Calculated properties

GGA-PBEsol predicts that Sc$_{3}$AlGa$_{2}$N$_{6}$ in C2/m has a computed VBM–CBM gap of 0.31 eV.
LDA gives ZrNbO$_{4}$ in P-4m2 a computed VBM–CBM gap of 0.00 eV.
HSE predicts that the (11-20) surface plane of MgHg$_{2}$S$_{2}$Se in P3m1 (film thickness 8.4 Å) has a computed VBM–CBM gap of 2.12 eV.
r2SCAN+rVV10 predicts that the (010) surface of Hf4CN in Cmmm (3.8 Å film) has a computed VBM–CBM gap of 0.00 eV.
When bulk CdS (sphalerite, F-43m) is measured, the band gap is 2.42 eV (298 K). GLLB-SC gives the (1 1 0) surface plane of zincblende CdS in F-43m (film thickness 12.5 Å) a computed VBM–CBM gap of 2.91 eV.
HSE06@PBE gives a film, in (11-20) orientation, of GaAlAs$_{2}$ (~8 Å thick ({110} of the parent cubic lattice), outermost As replaced by P) a computed VBM–CBM gap of 1.80 eV.
Experiment gives Ga2PAs (alloy, F-43m) a band gap of 2.0 eV (300 K). PBEsol+D3+SOC gives Ga2PAs in C2/m a computed VBM–CBM gap of 0.32 eV.
GGA-PBE predicts that GeSi$_{5}$ in Imm2 has a computed VBM–CBM gap of 0.61 eV.
HSE gives the (11-20) surface plane of Al$_{2}$NP in R3m (film thickness 8.6 Å) a computed VBM–CBM gap of 1.43 eV.
LDA predicts that the (0 1 0) surface plane of Al$_{4}$AsSb$_{3}$ in Cm (film thickness 8.6 Å) has a computed VBM–CBM gap of 0.79 eV.
PBE0+D3(BJ) predicts that BaSrZr$_{2}$O$_{6}$ in P4/mmm has a computed VBM–CBM gap of 5.47 eV.
HSE06@PBE predicts that In$_{2}$GaSe$_{3}$ in Cm has a computed VBM–CBM gap of 0.94 eV.